fcc Ag (311) surface, 4.9 Å thick film | r2SCAN meta-GGA | DOS near E_F (about ±0.2 eV): 0.294 states/eV per atom
Co₂Pt₆Cu₅Ni₃ (No. 5) | MACE-MPA-0 (machine-learned potential) | E_form: -0.1 eV/atom
InGa₅Sb₆ (No. 3) | B3PW91 | calculated largest energy gap near the Fermi level: 0.712 eV | calculated gap between the highest occupied and lowest unoccupied levels: 0.712 eV
ordered Cd₀.₇₅Hg₀.₂₅Se (110) surface (No. 31), 11.3 Å thick film | DFT-LDA (remark: doubtful: it includes the strain energy of another functional's geometry) | γ_surf: 0.3 J m-2
UAu₂Al₂ (110) surface (No. 67), 4.3 Å thick film | MS0 (remark: not the ground state) | net magnetic moment μ: 0.7 μB per atom
In4Te3S (Pm) | WC (remark: doubtful: it includes the strain energy of another functional's geometry) | InS–InTe mixing energy (Pnnm endmembers as reference): 31.95 meV atom⁻¹
chalcopyrite MgSiAs₂, Pt substitutional on Si, substituted fraction x = 1/16 | HSE06 hybrid DFT | calculated largest energy gap near the Fermi level: 0.548 eV | calculated gap between the highest occupied and lowest unoccupied levels: 0.548 eV | total spin moment per cell: 2 μB | maximum local spin moment: 0.432 μB [experiment: undoped MgSiAs2 (I-42d): optical gap 1.83 eV (at an unstated temperature)]
Bi2SnO5 (Cmc21) | AM05 (remark: doubtful: it includes the strain energy of another functional's geometry) | E_form: -1.2 eV/atom
Sn₂Pt₂S₃Se₅ (No. 156), Fe substitutional on Pt (next to 6 Se), substituted fraction x = 1/6 | rVV10 | DOS near E_F (about ±0.4 eV): 0.267 states/eV per atom | spin polarisation in the vicinity of the Fermi level: -27.68 % | total spin moment per cell: 1.745 μB | maximum local spin moment: 1.596 μB
Rh2AgZn3 (P4/mmm) | SevenNet-0 (machine-learned potential) | Hill shear modulus: 23.91 GPa | aggregate Young's modulus Y (VRH): 66.94 GPa | second-order elastic constant C11: 129.5 GPa | second-order elastic constant C12: 106.9 GPa | second-order elastic constant C13: 103.3 GPa | second-order elastic constant C33: 121.7 GPa
MnCoGe (10-10) surface (No. 194), 3.5 Å thick film | r2SCAN meta-GGA (remark: doubtful) | γ_surf: 1.7 J m-2
Ti3TaAl4 (P4/mmm), Ga substituting for Al (next to 4 Al and 8 Ti), 1 in 16 | DFT (PBEsol) | ΔE_sub: -0.2 eV
NbCrP (10-10) surface (No. 189), 11.0 Å thick film | PBEsol+DMFT | highest long-lived on-site d-electron moment in the paramagnetic (PM) phase: 0.974 μB | maximum instantaneous local moment of a d shell: 2.267 μB | effective mass enhancement: 1.451
Ni6SbTe2 (I4mm), (100) surface, 7.5 Å film | DFT (PBEsol) | work function φ: 4.6 eV
K2S2O5 (P21/m), neutral K vacancy (site 2 of 2), 36-atom cell, from the pure elements | r2SCAN+D4 (remark: doubtful: it includes the strain energy of another functional's geometry) | formation energy E_f: 4.5 eV
Zr₂SiGeO₈ (No. 119) | HSE06 hybrid DFT | volume: 11 Å³ per atom